First-principles data

1. ScYN2 (space group P4mm): PBEsol V/N 12.8 A^3/atom
2. monoclinic intermetallic Zn3Pt6CoNi2 (space group C2/m): LDA (remark: doubtful: it includes the strain energy of another functional's geometry) E_f -0.30 eV/atom
3. powellite (calcium molybdenum oxide), +1% [001] uniaxial strain: HSE06 calculated lowest direct band-gap energy E_dir 4.893 eV; vs experimental value: unstrained CaMoO4 (I41/a): band gap = 3.87 eV (powder, optical band gap)
4. orthorhombic Li3Ti3Ir3SnSi2 (space group Imm2), (100)-plane biaxial strain: +2.25%: DSH (remark: doubtful: the k-points may have missed a band edge, or a crossing of bands) calculated energy gap 1.66 eV
5. B20-type manganese monogermanide: HISS (remark: doubtful) V/N 17.2 A^3/atom
6. tetragonal strontium iridium copper carbide Sr2IrCuC (space group P4/mmm): r2SCAN electronic density of states near the Fermi level (within about 0.2 eV) 0.344 states/eV per atom, unscreened plasma energy averaged over polarisation directions 4.245 eV, ab-plane unscreened plasma frequency 2.113 eV, Drude plasma energy ħω_p along the c axis 6.719 eV, orientation-averaged ρλ product 19.75 10⁻¹⁶ Ω m², basal-plane ρλ 68.42 10⁻¹⁶ Ω m²
7. hexagonal manganese monotelluride (space group P6_3/mmc): LDA (remark: not the ground state) calculated energy gap 0.00 eV; vs experimental value: band gap = 1.3 eV (roughly, an indirect gap, at liquid-helium temperature, on a bulk sample)
8. cubic intermetallic Co2CuAl (space group Fm-3m): r2SCAN-L electronic density of states near the Fermi level (within about 0.2 eV) 1.126 states/eV per atom, average v_F 2.209 10⁵ m/s, spin polarization P close to the Fermi level -75.67 %, largest single-site spin moment (m_max) 0.695 μ_B
9. TiVMo6 (space group P4/mmm): PBEsol c33 430.3 GPa, c44 78.61 GPa, Hill-averaged Poisson ratio 0.326, polycrystalline longitudinal sound velocity 6.374 km s⁻¹, aggregate shear-wave velocity V_S 3.239 km s⁻¹, Debye temperature derived from elastic moduli 438.7 K
10. Sn2CuIn (space group P4/mmm): r2SCAN ρ 7.608 g/cm3, mean nearest-neighbor separation 3.152 Å, unit-cell edge length a 4.574 Å, lattice parameter c 4.337 Å, ⟨d_NN⟩ (Sn site, 12-fold coordination) 3.179 Å
11. cubic niobium nickel germanide NbNiGe (space group F-43m), at the lattice parameters of NbNiSn: TPSS magnetization M 0.00 μ_B/atom
12. rhombohedral lithium silver bismuth chloride LiAg2BiCl6 (space group R3): PBEsol V/N 23.6 A^3/atom
13. cubic barium oxide Ba4O3 (space group P-43m): r2SCAN (remark: without LO-TO splitting) top zone-centre optical mode 326 1/cm
14. tetragonal intermetallic LaCuGa2Al (space group I-4m2): HSE06 electronic density of states near the Fermi level (within about 0.2 eV) 0.214 states/eV per atom
15. SnHfO3 (space group R3m): r2SCAN hole eff. mass (directional harmonic avg.) 0.895 m_0, VRH shear modulus G 59.62 GPa, Young's modulus (Voigt–Reuss–Hill average) 156.1 GPa, c11 260.8 GPa, c12 128.3 GPa
16. tetragonal gallium aluminum nitride Ga2AlN3 (space group I-4m2), +1.6% strain along [110], no Poisson relaxation: PET-OMAD-S (machine-learned potential) total energy per atom referenced to zero strain 2.389 meV per atom, uniaxial stress (+ tensile, − compressive) 4.276 GPa
17. monoclinic intermetallic Hf3Pt2 (space group C2/m): PBEsol unit-cell edge length a 7.821 Å, lattice parameter b 4.516 Å, lattice parameter c 5.800 Å, ρ 15.01 g/cm3, mean nearest-neighbor separation 2.722 Å, average nearest-neighbor distance around Hf (CN = 4) 2.757 Å
18. LiZnP (space group F-43m), -1% biaxial strain in the (111) plane: SevenNet-l3i5 (machine-learned potential) total energy per atom referenced to zero strain 1.476 meV per atom, mean biaxial stress (tension positive) -1.513 GPa
19. rhombohedral Mg6SeTe5 (space group R3), (10-10)-plane biaxial strain: +2%: HSE06 lowest optical-branch frequency at the BZ center (negative for an imaginary mode) 44.23 1/cm
20. tetragonal tungstia (space group P4/ncc), +3% [110] uniaxial strain: PBEsol V/N 14.0 A^3/atom; vs experimental value: unstrained WO3 (P4/ncc): volume = 13.74 Å³/atom (diffraction)
21. orthorhombic Ti2NbGe2Si4 (space group C222): revTPSS electronic density of states near the Fermi level (within about 0.2 eV) 0.304 states/eV per atom
22. Ni3Cu2 (space group R-3m), at 8 GPa: PBEsol+DMFT calculated energy gap 0.00 eV
23. D019 Fe3Ga, +1.6% [0001] uniaxial strain: PBEsol (remark: without LO-TO splitting) top zone-centre optical mode 301 1/cm
24. CrSi2-type tantalum digermanide, under +1.5% shear between [0001] and [1-100]: PBEsol lowest optical-branch frequency at the BZ center (negative for an imaginary mode) 71.61 1/cm